Simulation summary

At the PBEsol level, a neutral As interstitial in zinc-blende gallium arsenide (32-site supercell) (remark: doubtful) shows a total spin magnetic moment of the cell of 0.903 μB.

According to PBEsol, the (110) face of β-GaCo (12.2-Å-thick slab) has an E_vac − EF of 4.94 eV.

At the PBE level, the (110) surface of HfZrO4 (I41/a) (7.1 Å film) shows a conduction band minimum below the vacuum level of 2.25 eV.

At the MACE-MPA-0 (machine-learned potential) level, the (111) face of L12 Cu₃Pt (8.6-Å-thick slab) shows a γ_surf of 1.30 J/m².

According to PBE, a nanosheet of W₂MoS₄Se₂ (Cm, no. 8) (layer number N = 1) (remark: doubtful: it includes the strain energy of another functional's geometry) has an E_f of -0.78 eV per atom.

At the PBE+D3(BJ) level, tungsten sulfoselenide (WSeS) (C2/m, no. 12) shows a cell parameter a of 25.64 Å, a unit cell dimension b of 3.216 Å, a cell length c of 5.557 Å, a mass per unit volume of 8.719 g cm⁻³, an average nearest-neighbor distance of 2.447 Å and a mean interatomic distance between tungsten and its 6 nearest neighbouring atoms of 2.471 Å.

According to PBEsol, Mg3ZnCd2O6 (Pm) has a mean atomic volume of 13.2 Å³ per atom.

According to PBE, the (101) face of D0c Pt₃Al (4.5-Å-thick slab) has a N(E) within ~0.2 eV of EF of 0.850 states/eV per atom.

At the MACE-MPA-0 (machine-learned potential) level, a P dopant on a Si site in 3C-silicon carbide (F-43m, no. 216) (1 of 16 replaced) shows a substitutional energy of 1.26 eV.

According to MACE-MPA-0 (machine-learned potential), GaBAsN (Cm, no. 8) has an E_f of -0.10 eV per atom.

According to revPBE+D3(BJ), 2H-tin disulfide (P-3m1, no. 164) has an effective mass of electrons of 0.32 m₀.

According to PBE+D2, a sheet of CdI2-type MgBr2 (P-3m1) (1 layer) has a conduction band minimum below the vacuum level of 2.48 eV.

According to r2SCAN, InGaSb2 (R3m) has a N(E) within ~0.4 eV of EF of 0.039 states/eV per atom.

At the PBE level, the neutral Sn vacancy in Si₂GeSn (P-4m2, no. 115) (32-site supercell) shows a mean outward displacement of first-shell atoms from the defect site of -0.440 Å and a max. displacement of host atoms of 0.626 Å.

At the LDA level, a neutral W-on-Ta antisite in TaNbWC3 (I4mm) (30-atom cell, from the pure elements) shows a formation enthalpy of 1.65 eV.

At the PBE level, the (110) surface of FeNi3ZnAl3 (P4mm) (4.1 Å film) shows an average nearest-neighbor distance of 2.466 Å, a separation of the film's two opposite outermost atomic planes of 2.550 Å and a shortest interatomic contact of 2.438 Å.

According to PBEsol, the (100) face of bct tin (I4/mmm, no. 139) (9.9-Å-thick slab) has a γ_surf of 0.53 J/m². In experiments on Sn (I41/amd), the mean surface energy is 0.685 J/m² (solid-vapour, at the melting point).

According to LDA, Heusler LiPd₂Ge has a calculated band gap of 0.00 eV. As measured, LiPd2Ge (Fm-3m) has a band gap of 0 eV (a metal, no gap).

According to PBE, the (110) face of zinc-blende cadmium sulfide (F-43m, no. 216) (14.5-Å-thick slab) has a conduction band minimum below the vacuum level of 4.56 eV. When CdS (P63mc) is measured, the electron affinity is 4.5 eV (approximate value).

At the r2SCAN+D3(BJ) level, H4CdZnO4 (P2/m) shows a cell parameter a of 4.537 Å, a unit cell dimension b of 3.325 Å and a cell length c of 5.839 Å.

According to PBEsol, an Ag dopant on a Ca site in SrCaF₄ (R-3m, no. 166) (-1.5% (0001) biaxial strain ({111} of the parent cubic lattice), 1 out of 4 replaced) has a cell parameter a of 3.901 Å, a cell length c of 19.64 Å, an average bond length at the dopant site (8 nearest neighbors) of 2.380 Å and a relative change in mean atomic volume of 0.493 %.

According to GFN1-xTB (tight binding), a neutral C vacancy (site 2 of 6) in SnSi5C6 (P3m1) (48-atom cell) (remark: doubtful) has a calculated largest Eg near the Fermi energy of 0.245 eV.

According to LDA, the (001) face of rock-salt niobium carbide (Fm-3m, no. 225) (9.0-Å-thick slab) (remark: doubtful: it includes the strain energy of another functional's geometry) has a γ_surf of 1.86 J/m². Experiment gives NbC (Fm-3m) a mean surface energy of 2.35 J/m².

At the HSE06 level, a sheet of ε-GaTe (P-6m2) (2 layers) (remark: doubtful) shows an ionization potential of 5.15 eV. In the lab, GaTe (C2/m) shows an ionisation energy of 4.95 eV.

According to PBEsol, alpha-strontium disilicide has a mean atomic volume of 22.9 Å³ per atom. Experiment gives SrSi2 (P4132) a volume of 23.26 Å³/atom (diffraction).

According to PBEsol, the (11-20) face of In₂Ga₃As₅ (R3m, no. 160) (8.2-Å-thick slab) has a calculated band gap of 0.99 eV. In the lab, Ga0.6In0.4As (alloy, F-43m) shows a band gap of 0.9 eV (polycrystal, direct, n-type, extrapolated to 0 K, optical absorption).

According to PBE, the (110) face of ZrTiSi₄ (F222, no. 22) (4.3-Å-thick slab) has an average nearest-neighbor distance of 2.476 Å, a separation of the film's two opposite outermost atomic planes of 3.074 Å and a shortest interatomic contact of 2.400 Å.

At the PBEsol level, a neutral Sb-on-Ga antisite (site 1 of 3) in Ga3Al2As4Sb (Cm) (30-atom cell, from the pure elements) shows a formation enthalpy of 2.21 eV.

At the PBE level, V substituting for Ti in ZrTiN2 (R-3m) (25% V) (remark: doubtful) shows a total spin magnetic moment of the cell of 1.097 μB.

At the MACE-MPA-0 (machine-learned potential) level, a neutral Sn-on-C antisite in wurtzite SnC (P63mc) (36-atom cell, C-rich) shows a formation enthalpy of 0.05 eV.

At the PBE level, the (100) face of WMo₂ (Fmmm, no. 69) (7.8-Å-thick slab) (remark: doubtful: it includes the strain energy of another functional's geometry) shows a γ_surf of 3.52 J/m².

According to rSCAN, the (100) face of BaLiTeF (P4/nmm, no. 129) (8.9-Å-thick slab) (remark: doubtful: it includes the strain energy of another functional's geometry) has a γ_surf of 0.61 J/m².